formula; symmetry; case; theory; result; experiment
Zn2SiO4; I-42d; -; DFT-r2SCAN; "lattice parameter a 7.012 Å; cell length c 6.442 Å; mass per unit volume 4.673 g cm⁻³; mean nearest-neighbor separation 1.730 Å"; "a = 7.007, c = 6.464 Å (diffraction structure refinement); Zn2SiO4 (willemite, R-3): density = 4 g/cm³"
Ti3NbC; Pm-3m; -; DFT-r2SCAN; "lattice parameter a 4.221 Å; mass per unit volume 5.487 g cm⁻³; mean nearest-neighbor separation 2.285 Å; average distance from C to its 6 nearest neighbors 2.111 Å"; -
α-O5V2; Pmmn, no. 59; (100) biaxial strain, ε = +1.5%; DFT-r2SCAN; "lattice parameter a 3.508 Å; b lattice parameter 11.69 Å; cell length c 4.443 Å; mass per unit volume 3.315 g cm⁻³; mean nearest-neighbor separation 1.686 Å; shortest V nearest-neighbour distance 1.573 Å"; "O5V2 (Pmmn): a = 3.562 Å (12 K, X-ray powder diffraction, on the paper's own axes); unstrained O5V2 (α, Pmmn): density = 3.4 g/cm³"
rhombohedral ordered Sc0.5In0.5N; R3m, no. 160; (0001) biaxial strain, ε = -1.5%; DFT-r2SCAN; "lattice parameter a 3.454 Å; cell length c 17.18 Å; mass per unit volume 5.272 g cm⁻³; mean nearest-neighbor separation 2.109 Å; shortest In nearest-neighbour distance 2.149 Å; maximum first-shell In–neighbour separation r_max 2.171 Å"; -